[DD-RSH-CAM] TiGeO4 (I-4): calculated E_g^dir = 9.424 eV
[rVV10] Sn4TiSSe9 (P3m1) (remark: doubtful: the gap is so narrow that the bands may be crossed or inverted): calculated E_g^dir = 0.327 eV
[HSE06+D3(BJ)] TaI3Br (C2/m): calculated E_g^dir = 0.925 eV, hole effective mass (harmonic mean over directions) = 0.606 m0, arithmetic mean of the Voigt and Reuss shear moduli = 12.79 GPa, Hill-averaged Young's modulus = 31.96 GPa, isotropic Poisson ratio (VRH) = 0.249
[LDA] zirconium titanate (P2/c), -1% equibiaxial strain in (010): calculated E_g^dir = 3.317 eV [observed: unstrained ZrTiO4 (alloy, Pbcn): band gap = 3.65 eV (diffuse reflectance at room temperature)]
[HSE06] RaP2O6 (P-31m), keeping the RaAs2O6 lattice: calculated E_g^dir = 5.431 eV, arithmetic mean of the Voigt and Reuss shear moduli = 61.69 GPa, Hill-averaged Young's modulus = 146.2 GPa, single-crystal elastic constant C11 = 223.7 GPa, single-crystal elastic constant C12 = 43.15 GPa, single-crystal elastic constant C13 = 11.67 GPa
[HSE06] Cd2HfTiO6 (R3), uniaxial strain ∥ [0001]: -3%: calculated E_g^dir = 4.892 eV, strain energy = 5.994 meV atom⁻¹, longitudinal stress in uniaxial tension (+) or compression (−) = -4.863 GPa
[HSE06+D3(BJ)] C7H7ClO4 (P-1), external pressure of 2 GPa (remark: doubtful: the cell isn't fully relaxed): calculated E_g^dir = 3.768 eV, hole effective mass (harmonic mean over directions) = 3.254 m0
[DD-r²SCANH] LiBa4Bi3O12 (Im-3m), keeping the LiBa4Ta3O12 lattice: calculated E_g^dir = 2.904 eV, median of the energy distribution of optical transitions = 10.15 eV
[LDA] AgAlGeS4 (I-4), +2% uniaxial strain along [001]: calculated E_g^dir = 2.056 eV
[r2SCAN] stannite CZTS, uniaxial strain ∥ [110]: +1.5%: calculated E_g^dir = 0.319 eV
[TPSS] Ga4AlSb5 (Cm), uniaxial ε_[0001] = +1.5%, ε_⊥ = 0: calculated E_g^dir = 0.148 eV [observed: Al0.2Ga0.8Sb (alloy, F-43m): band gap = 0.94 eV (300 K, cast ingot, p-type 8.6e17 to 2.8e18 cm-3, optical)]
[HSE06+D3(BJ)] C18H12As4 (P-1) (remark: doubtful: the cells may differ in a second way, such as a distortion that only some of them made, so their differences needn't come from the stated change): calculated E_g^dir = 1.815 eV, hole effective mass (harmonic mean over directions) = 0.855 m0
[revTPSS] Y2SeO6 (I-42m), keeping the Y2SO6 lattice: calculated E_g^dir = 4.201 eV
[DD-RSH-CAM] C3H5NSe2 (P-1), keeping the C3H5NS2 lattice: calculated E_g^dir = 4.067 eV
[vdW-DF3-opt2] C6H4F8N2O6 (P-1), uniaxial strain ∥ [100]: -1.5%: calculated E_g^dir = 4.403 eV
[M05] scheelite SrWO4 (I41/a): calculated E_g^dir = 7.175 eV